Calculated properties

With HSE06+D3, we obtain for tetragonal MgCdSn2P4 (I-4, #82) a magnetic moment per atom of 0.0 μ_B/atom.
Calculations on orthorhombic Au8SnS6 (Pna2_1, #33) with r²SCAN with the gap of HSE06, with independent particles yield a n_max at 1550 nm of 2.84.
With DFT-LDA, we obtain for rhombohedral Th2CN (R-3m, #166) a bulk modulus B of 169 GPa.
Calculations on the (102) face of orthorhombic MoCoB2 (Pnma, #62) (spin-unpolarized) with DFT (PBEsol) yield a vacuum work function of 4.2 eV.
With r2SCAN meta-GGA, we obtain for tetragonal MnNi4Zn3 (I4/mmm, #139) a mean interband contribution to Im ε between 800 and 2500 nm of 52.3, a mean absorption cross section per unit volume of a small sphere in water at wavelengths from 700 to 1350 nm of 4.8 μm² per μm³ and a mean absorption cross section per unit volume of a small sphere in water at wavelengths from 400 to 700 nm of 19.0 μm² per μm³.
Calculations on tetragonal MgHfN2 (I4_1/amd, #141) (temperature: 300) with HSE06 hybrid DFT yield a phonon thermal conductivity along c at 300 K from Boltzmann transport calculations with the HSE06 hybrid functional of 13.86 W/(m·K).
Calculations on luzonite Ga3AlAs4 with r²SCAN+rVV10 yield a magnetic moment per atom of 0.0 μ_B/atom.
Calculations on Mg2CdZn2Se5 (Imm2) with HSEsol, of the electrons alone, at long wavelengths yield an optical anisotropy Δn of 0.015 and a refractive index n of 2.305.
With r2SCAN meta-GGA, we obtain for monoclinic Li2CO3 a bulk modulus B of 60 GPa. Experimentally, it has a bulk modulus of 31.5 GPa (powder, high-pressure neutron diffraction).
With r2SCAN meta-GGA, we obtain for the (110) face of orthorhombic CuSnON (Pmc2_1, #26) a surface energy γ of 0.6 J m-2.
With perturbation theory (r²SCAN), we obtain for monoclinic Mg2BN2Br (C2/c, #15) a clamped-ion permittivity ε_∞ used for AMSET transport calculations of 3.5.
Calculations on orthorhombic YPdZn (Pnma, #62) with r2SCAN meta-GGA yield a ΔH_f of -0.8 eV per atom.
With HSE06 with spin-orbit coupling, we obtain for rhombohedral Sc2SnTe4 (R-3m, #166) a bandgap calculated using HSE06 with SOC of 0.56 eV, an E_inv (HSE06, negative for inverted bands) of 0.97 eV and a HSE06 topologically non-trivial gap of 0.00 eV.
With r2SCAN meta-GGA, we obtain for Pd5TlAs (P4/mmm) a calculated band-gap energy of 0.0 eV.
Calculations on the (010) face of orthorhombic Sc3CuO (Cmcm, #63) with r2SCAN meta-GGA yield a surface energy γ of 1.5 J m-2.
With r2SCAN meta-GGA, we obtain for tetragonal Ta2CN (P4/mmm, #123) a spin polarization P of the electric current (P < 0 for minority spin) of 0.00 %, an ω_p,min over all directions of 9.22 eV, a maximum plasma frequency over all directions of 9.47 eV, a resistivity–mean free path product of 5.7 10⁻¹⁶ Ω m², a resistivity times electron mean free path along the axis where the product is smallest of 5.7 10⁻¹⁶ Ω m² and a ρ_0λ along the worst transport axis of 5.7 10⁻¹⁶ Ω m².
Calculations on tetragonal ZnAl2Te4 (I-4, #82) with r²SCAN+rVV10 yield a magnetic moment per atom of 0.0 μ_B/atom.
Calculations on rhombohedral SrBON (R-3c, #167) with HSE06 hybrid DFT yield a calculated minimum direct band gap of 4.81 eV and a calculated energy gap including spin-orbit interaction of 4.77 eV.
Calculations on tetragonal Cr2Ru (I4/mmm, #139) with r2SCAN meta-GGA yield a magnetic moment per atom of 0.0 μ_B/atom.
With r²SCAN+rVV10, we obtain for rhombohedral Sr8PtN4 (R-3m, #166) a bulk modulus B of 37 GPa.
Calculations on monoclinic ScWO4 (P2/c, #13) with r²SCAN+U yield a largest local moment of 0.40 μ_B, a magnetisation μ_0M of 0.00 T and a min(E_non-FM) − E_FM of -10 meV per magnetic atom.
Calculations on orthorhombic BaV2O6 (Pbcn, #60) with r2SCAN meta-GGA yield a shear modulus of 22 GPa and an elastic modulus of 61 GPa.
With Boltzmann equation in r²SCAN, with Al's mass set to 69.7, we obtain for 2H-CuAlO2 (P6_3/mmc, #194) (temperature: 300, mass of: Al, mass: 69.7) a relative coherence contribution to the lattice thermal conductivity at 300 K (BTE, r2SCAN, one element's mass changed) of 0.29 %, a four-phonon scattering fraction for heat-carrying modes at 300 K from the Boltzmann transport equation with r2SCAN and an altered atomic mass for one element of 7.4 %, a phonon mean free path at 50% cumulative lattice thermal conductivity at 300 K (BTE, r2SCAN, one element's mass changed) of 217.4 nm, a BTE-calculated LTC along the a axis at 300 K using r2SCAN with one element assigned a different mass of 39.56 W/(m·K), a phonon thermal conductivity along the b axis at T = 300 K from r²SCAN Boltzmann transport calculations with the mass of one atomic species modified of 39.56 W/(m·K) and a c-axis lattice thermal conductivity at 300 K from the Boltzmann transport equation in r2SCAN with the atomic mass of one element altered of 67.76 W/(m·K).
Calculations on trigonal Mg3SeS2 (P-3m1, #164) (temperature: 600, bands: hse06, carriers: holes, doping: 19) with AMSET without the carriers' screening of phonons (r²SCAN's bands fitted to HSE06's, with spin-orbit coupling) yield an AMSET hole drift mobility at T = 600 K of 5 cm²/(V s), a hole mobility μ_h at 600 K along the second-highest-mobility axis (AMSET) of 8 cm²/(V s), a Fröhlich scattering fraction for holes in the impurity-free crystal at 600 K of 89 %, a polar optical phonon scattering rate of holes in the pure crystal at 600 K of 360.8 per ps, a hole drift mobility μ computed using AMSET at a carrier density of 10¹⁹ cm⁻³ and 600 K of 4 cm²/(V s) and an AMSET-predicted p-type electrical conductivity at a carrier density of 10¹⁹ cm⁻³ and T = 600 K of 7 S/cm.